| Compound | Space group | System | Method | Remark | Result | lab value |
|---|---|---|---|---|---|---|
| (1 0 0) CaZn2Si2 surface | No. 44 | 4.1 Å film | PBE+D3(BJ) | doubtful | D(E) averaged from about 0.2 eV below to about 0.2 eV above E_F 0.342 states/eV per atom | - |
| Cu2S | P43212 | - | PBEsol+D3(BJ) | - | calculated minimum direct band gap 0.829 eV | Cu2S (γ (chalcocite), P21/c): smallest direct gap 1.83 eV (film, 300 K, transmission and reflection) |
| CuAlCr4S8 | No. 119 | - | PBE0 | - | calculated largest gap near E_F 2.238 eV; calculated highest occupied to lowest unoccupied eigenvalue gap 2.238 eV; largest on-site spin moment 2.826 μB | CuAlCr4S8 (orthorhombic distorted breathing pyrochlore, Imm2): ordered moment 2.2 μB (for Cr, 2 K, powder neutron diffraction) |
| NiAl | P4/mmm | under -1% of biaxial strain in the (001) plane | optB88-vdW | - | D(E) averaged from about 0.4 eV below to about 0.4 eV above E_F 0.429 states/eV per atom | - |
| ordered SnS1.5Se0.5 | - | sheet | DFT (PBEsol) | - | ionization potential 6.2 eV | - |
| (0 0 1) W2MoSiGe5 surface | No. 5 | 6.7 Å film | revTPSS | - | vacuum work function 4.4 eV | - |
| (1 1 0) B2 PdAl surface | No. 221 | 6.5 Å film | DFT (PBEsol) | - | vacuum work function 4.8 eV | - |
| ordered Sn0.5Ge0.5SSe | No. 6 | sheet, 1 layer | r2SCAN+rVV10 | doubtful | ionization potential 6.1 eV | - |
| Sb4SeS5 | Cm | sheet, 3 layers | PBE+D3 | doubtful | ionization potential 5.3 eV | - |
| AuIn4 | No. 68 | - | DFT (PBEsol) | - | lattice parameter a 6.424 Å; lattice constant b 11.78 Å; lattice parameter c 6.368 Å; ρ_calc 9.047 g/cm³; mean nearest-neighbour distance 2.826 Å; minimum interatomic distance 2.826 Å | - |
| TiS2 | No. 164 | - | PBE+D3(BJ) | - | atomic volume 18 Å3/atom | volume 19.14 Å³/atom (diffraction) |
| Mg2Zn4S3Te3 | Cm | (010) surface, 6.2 Å film | PBEsol+D3(BJ) | doubtful: it includes the strain energy of another functional's geometry | γ_surf 0.6 J/m² | - |
| (0 0 1) ordered Zr0.5Hf0.5O2 surface | No. 13 | 7.9 Å film | HSE06@PBE | - | calculated band gap 5.4 eV | - |
| NbWO4 | - | (100) film, about 10 Å thick ({110} on the underlying tetragonal axes) | r2SCAN meta-GGA | - | D(E) averaged from about 0.2 eV below to about 0.2 eV above E_F 0.442 states/eV per atom | - |
| ordered Ge1.5Si1.5N4 | No. 6 | neutral V_Si (site 1 of 3), 28-atom cell | DFT (PBE) | doubtful | largest on-site spin moment 0.327 μB | - |
| BiSbSeTe2 | No. 8 | Cl_Se (3-fold site), 1 in 6 | MACE-MPA-0+D3(BJ) (machine-learned potential) | - | substitutional energy -0.7 eV | - |